Computed values

Compound	Space group	Case	Theory	Remark	Result	experiment
MgScSe2I	I-4m2	at 6 GPa	DFT-PBEsol	without LO-TO splitting	maximum zone-center phonon frequency (no LO-TO splitting) 344 cm-1	-
Pb2BiNbO6	Pmm2, No. 25	-	vdW-DF-cx	doubtful	directional harmonic mean hole mass ⟨1/m_h*⟩⁻¹ 1.325 m_e	-
Ba4Se3O	Pm-3m, No. 221	-	DFT-PBEsol	-	formation energy from the elements -1.97 eV atom⁻¹	-
VNbSe4	P-6m2, No. 187	(0001) biaxial strain, ε = -1.6%	PBE+D3(BJ)	-	lattice parameter along the a axis 3.310 Å; unit-cell parameter c 12.46 Å; ρ 6.457 g/cm3; ⟨d_NN⟩ 2.528 Å; minimum first-shell coordination distance d_min of Nb 2.571 Å; longest Nb bond length in the first coordination shell 2.571 Å	-
TiWCo6	P-6m2	-	PET-OMat-S (machine-learned potential)	-	minimum optical phonon frequency ω_min at the Γ point (imaginary modes negative) 116.4 cm-1	-
Sr2Zr2OSe5	Amm2, No. 38	at 4.5 gigapascals	DFT-PBE	-	longest Sr bond length in the first coordination shell 3.513 Å; (V − V_0)/V_0 -11.23 %	-
Mn3Co3Ga2N2	Pmmm, No. 47	-	DFT-PBEsol	-	volume 10.1 Å³/atom	-
Ag2Li3Cl4Br	R3m, No. 160	-	MACE-MPA-0 (machine-learned potential)	-	G_VRH 5.33 GPa; E_Hill 14.82 GPa; stiffness matrix element C11 29.15 GPa; stiffness matrix element C12 16.80 GPa; stiffness matrix element C13 18.12 GPa; stiffness matrix element C33 46.67 GPa	-
FeAu2Ni	P4/mmm, No. 123	-	LAK	not the ground state	magnetic moment 1.01 μB/atom	-
ordered Sc0.625Al0.375N	P3m1, No. 156	-	DFT-PBE	-	volume 13.0 Å³/atom	-
Sr3HfMoO7	I4mm, No. 107	-	DFT-PBE	doubtful	largest atomic spin magnetic moment 0.560 μ_B	-
Ni2In3	P-3m1	+0.5% biaxial strain in the (11-20) plane	DFT-PBEsol	-	volume 17.3 Å³/atom	unstrained Ni2In3 (P-3m1): volume = 17.65 Å³/atom (diffraction)
MnFe3	Pmm2	+1.6% biaxial strain in the (010) plane	DFT-PBE	-	near-Fermi-level density of states (DOS, window half-width ≈ 0.2 eV) 1.196 states/eV per atom; mean Fermi velocity ⟨v_F⟩ 2.840 10⁵ m/s; elastic strain energy 9.892 meV per atom; average in-plane stress (σ_xx + σ_yy)/2 (tensile > 0) 9.274 GPa	-
Sr3SnTi2O9	P4/mmm, No. 123	-	optB88-vdW	doubtful	directional harmonic mean hole mass ⟨1/m_h*⟩⁻¹ 1.199 m_e	-
Ge7C	R3	-	SevenNet-l3i5 (machine-learned potential)	without LO-TO splitting	maximum zone-center phonon frequency (no LO-TO splitting) 540 cm-1	-
BaCuB2O5	C2, No. 5	(001) biaxial strain, ε = +4.5%	PET-OMat-S (machine-learned potential)	-	elastic strain energy 19.23 meV per atom; average in-plane stress (σ_xx + σ_yy)/2 (tensile > 0) 5.071 GPa	-
Lu4PtAuAg2	R-3m	-	vdW-DF-cx	-	volume 20.8 Å³/atom	-
PbMgSe2	R3m, No. 160	-	rev-vdW-DF2	-	formation energy from the elements -0.82 eV atom⁻¹	-
LiYCu4	F-43m, No. 216	ε = -2.25% along [110], all other strain components zero	DFT-PBEsol	-	⟨d_NN⟩ 2.583 Å; minimum first-shell coordination distance d_min of Cu 2.412 Å; longest Cu bond length in the first coordination shell 2.528 Å	-
AgCu2Ge	Pm, No. 6	-1.5% [010] uniaxial strain	DFT-r2SCAN	-	volume 14.2 Å³/atom	-
TiGe	Fm-3m, No. 225	-	DFT-PBE	-	ρ 5.710 g/cm3; ⟨d_NN⟩ 2.597 Å; lattice parameter along the a axis 5.195 Å; mean distance between the germanium site and the 6 closest atoms 2.597 Å	TiGe (orthorhombic, Pmm2): density = 5.86 g/cm³
Heusler Co2FeGe	Fm-3m, No. 225	-	WC	-	magnetic moment 1.35 μB/atom	saturation moment per atom = 1.43 μB (L2_1)
InScO3	R32, No. 155	-	DFT (LDA)	-	m_e* 0.35 m_e	-
CdZnW2O8	P2, No. 3	(100) biaxial strain, ε = -1.5%	DFT-PBEsol	-	volume 11.6 Å³/atom	-